DFT results

wurtzite MgTe (P6_3mc) was studied in DFT (PBE), where its CBM effective mass equals 0.17 m_0.
B4 MgO (under biaxial strain of +3% in the (11-20) plane) was studied in MACE-MPA-0 (machine-learned potential) (remark: without LO-TO splitting), where its highest phonon wavenumber at q = 0 (without LO–TO splitting) equals 496 1/cm. When unstrained MgO (rocksalt, Fm-3m) is measured, the highest zone-centre phonon is 396 cm⁻¹ (single crystal, 300 K, infrared spectroscopic ellipsometry).
Within GW (G0W0@PBE), Mg2ZnO3 (P-3m1) (under biaxial strain of -1.2% in the (0001) plane) is found to have a theoretical direct gap Eg,dir of 5.763 eV.
cubic perovskite CsCaF3 (Pm-3m) (under biaxial strain of -1% in the (001) plane) was studied in DFT (PBEsol), where its E(ε) − E(0) equals 1.546 meV/atom and its mean biaxial stress (tension positive) equals -1.295 GPa.
Within DFT-LDA, Zr2As3PS12 (Pm) (remark: doubtful) is found to have a direction-averaged hole mass mh (harmonic mean) of 0.817 m_0.
Within PET-OMat-S (machine-learned potential), ordered Ta0.5Nb0.5As (Imm2) (under biaxial strain of -0.5% in the (001) plane) is found to have a V/N of 18 Å3/atom.
ordered Hf0.5Zr0.5O2 (Cmmm) (uniaxial [001] strain of +0.8%) was studied in DFT (PBEsol), where its V/N equals 13 Å3/atom.
Within PBE+D3(BJ), ordered W0.5Mo0.5S0.25Se1.75 (P3m1) (under biaxial strain of -1% in the (0001) plane) is found to have a theoretical direct gap Eg,dir of 1.366 eV.
Within DFT (PBEsol), Ca3Hf3Sn2C2 (P-4m2) is found to have an E_f of -0.4 eV per atom.
Within GW (G0W0@PBEsol), Ga2AlSbAs2 (I-4m2) is found to have a theoretical band gap of 1.0 eV.
ordered Sn0.5Ge0.5 (P6_3mc) was studied in GFN1-xTB (tight binding), where its V/N equals 28 Å3/atom.
Within vdW-DF-cx, β-Si3N4 (relaxed from P63) (remark: doubtful: it includes the strain energy of another functional's geometry) is found to have an E_f of -1.3 eV per atom. In experiments on Si3N4 (P63/m), the formation enthalpy is -828 kJ/mol (powder, 298.15 K, fluorine combustion calorimetry).
Within r2SCAN meta-GGA, ordered Si0.5Sn0.5 (P6_3mc) (at 2 GPa) is found to have a V/N of 26 Å3/atom.
tetragonal β-Bi2O3 was studied in PW91, where its theoretical band gap equals 1.7 eV. As measured, it has a band gap of 2.58 eV (β, tetragonal).
SnAl2 (I4/mmm) (lattice parameters set to GaAl2 values) was studied in DFT (PBE), where its density of states within about 0.2 eV of the Fermi energy equals 0.420 states/eV per atom.
MgNi2Sn (Fm-3m) was studied in r2SCAN meta-GGA, where its bulk modulus equals 130 GPa.